L12 ZrRh₃ (space group Pm3̄m)
functional: r²SCANh
shear modulus (isotropic average): 132 GPa
effective isotropic Young modulus Y: 335 GPa
Poisson's ratio of a randomly oriented polycrystal: 0.267
elastic constant C11: 370 GPa
elastic constant C12: 174 GPa
elastic constant C13: 174 GPa

mullite-type BiMn₂O₅
functional: PBE+D3
E_form: -1.65 eV/atom

delta-MoN (space group P6₃mc)
functional: revTPSS
bulk modulus B0: 355 GPa
lab value: bulk modulus = 345 GPa (powder, synchrotron X-ray diffraction in a diamond anvil cell)

L10 NbIr
functional: revPBE+D3
E_form: -0.55 eV/atom